Calculated properties

formula; space group; system; theory; remark; result; observed
ordered Si0.375Ge0.625; #215; +0.5% biaxial strain parallel to (001); PBE0@PBE; -; theoretical band gap 1.36 eV; -
tantalum rhodium telluride TaRhTe4; -; free-standing 2D crystal; DFT-PBE; -; work function 4.49 eV; -
Mn-Fe-Ni compound MnFe2Ni3; #47; -1.2% biaxial strain parallel to (100); DFT-PBEsol; -; volume 10.5 Å³ per atom; -
ordered Si0.5Ge0.25Sn0.25; #6; +1.5% biaxial strain parallel to (010); GFN1-xTB (tight binding); without LO-TO splitting; top optical phonon 481 cm⁻¹; -
ordered Sn0.25Ge0.75Se; #6; -; rSCAN; doubtful: it includes the strain energy of another functional's geometry; energy of formation -0.24 eV per atom; -
rubidium gold selenide RbAu3Se2; #164; -; MACE-MPA-0 (machine-learned potential); -; volume 31.7 Å³ per atom; volume 28.17 Å³/atom (diffraction)
MoVS4; P-3m1; -0.5% uniaxial strain along [1-100]; PBE+D3(BJ); -; "lattice constant a 3.132 Å; lattice constant c 23.65 Å; density 4.532 g/cm³; mean distance to the nearest neighbour 2.365 Å; shortest distance from V to its first shell of neighbours 2.335 Å; longest distance from V to its first shell of neighbours 2.343 Å"; -
zirconium niobium carbide ZrNbC2; #59; -; DFT-PBE; -; density of states within about 0.2 eV of the Fermi level 0.324 states/eV per atom; -